DFT results

Within DFT (LDA), zinc silicon nitride [P-6m2] (at 1.5 GPa) is found to have an average volume per atom of 11.1 Å^3/atom.
HfNb2N3 [I4/mmm] was studied in DFT (r2SCAN), where its average volume per atom equals 11.1 Å^3/atom.
Within DFT (PBEsol), MgZnO2 [R-3m] (-1% uniaxial strain along [0001]) is found to have an average volume per atom of 9.5 Å^3/atom.
Ca4AuMnO6 [Cmcm] was studied in PBE+U, where its average volume per atom equals 14.2 Å^3/atom.
HfZr2S6 [Immm] was studied in MACE-MPA-0 (machine-learned potential), where its average volume per atom equals 20.4 Å^3/atom.
TiV2NbO8 [Pm] (+2% biaxial strain in the (010) plane) was studied in DFT (PBEsol), where its average volume per atom equals 17.2 Å^3/atom.
SnGeO4 [Cmmm] was studied in rigid-ion Morse (force field), where its average volume per atom equals 10.6 Å^3/atom.
Within DFT (PBEsol), GaPt7 [Fm-3m] is found to have an average volume per atom of 14.9 Å^3/atom.
Within DFT (LDA), rock-salt VC [Fm-3m] (at 20 GPa) is found to have an average volume per atom of 8.1 Å^3/atom. When VC (Fm-3m) at ambient pressure is measured, the volume is 9.14 Å³/atom (diffraction).
Li2PdIn [F-43m] was studied in PET-OMAD-S (machine-learned potential), where its average volume per atom equals 15.7 Å^3/atom.
Within MACE-MPA-0 (machine-learned potential), Cr4O5 [Cmcm] is found to have an average volume per atom of 10.6 Å^3/atom.
lead titanate [I4/mcm] was studied in DFT (PBE), where its average volume per atom equals 12.5 Å^3/atom. In the lab, PbTiO3 (P4mm) shows a volume of 12.67 Å³/atom (158 K, diffraction).
Within DFT (PBE), alumotantite (aluminum tantalate) (-3% biaxial strain in the (100) plane) is found to have an average volume per atom of 10.0 Å^3/atom. In experiments on unstrained AlTaO4 (Pbcn), the volume is 10.06 Å³/atom (diffraction).
Within DFT (PBEsol), silica [Cc] (at 6 GPa) is found to have an average volume per atom of 12.5 Å^3/atom. As measured, SiO2 (Cc) at ambient pressure has a volume of 14.74 Å³/atom (diffraction).
Au2CuSn3 [C2/m] (-2% uniaxial strain along [010]) was studied in MACE-MPA-0 (machine-learned potential), where its average volume per atom equals 22.3 Å^3/atom.
Dy5Ni2Sb [I4/mcm] was studied in DFT (PBE), where its average volume per atom equals 24.2 Å^3/atom.
Ba [Im-3m] was studied in SevenNet-0 (machine-learned potential), where its average volume per atom equals 59.5 Å^3/atom. In experiments on it, the volume is 62.50 Å³/atom (5 K, diffraction).
AlCu [P3m1] was studied in MACE-MPA-0 (machine-learned potential), where its average volume per atom equals 13.7 Å^3/atom. Experimentally, AlCu (C2/m) has a volume of 14.03 Å³/atom (diffraction).
Within PET-OMat-S (machine-learned potential), rubidium tin bromide [Pm-3m] is found to have an average volume per atom of 40.6 Å^3/atom.
Within PBEsol+D3, 2H-SnS2 [P-3m1] (+1% uniaxial strain along [1-100]) is found to have an average volume per atom of 21.8 Å^3/atom.
Nb3Ti2Ge3 [P63/mcm] was studied in DFT (PBEsol), where its average volume per atom equals 15.9 Å^3/atom.
Ga2AlN3 [I-4m2] was studied in DFT (PBEsol), where its average volume per atom equals 11.1 Å^3/atom.
NaLiSi2 [Imm2] (at 1.5 GPa) was studied in MACE-MPA-0 (machine-learned potential) (remark: doubtful: it relaxed to a cell whose proportions differ from the given one's by over 8%), where its average volume per atom equals 22.3 Å^3/atom.
ScAlN2 [R-3m] (-0.5% biaxial strain in the (10-10) plane) was studied in rev-vdW-DF2, where its average volume per atom equals 9.8 Å^3/atom.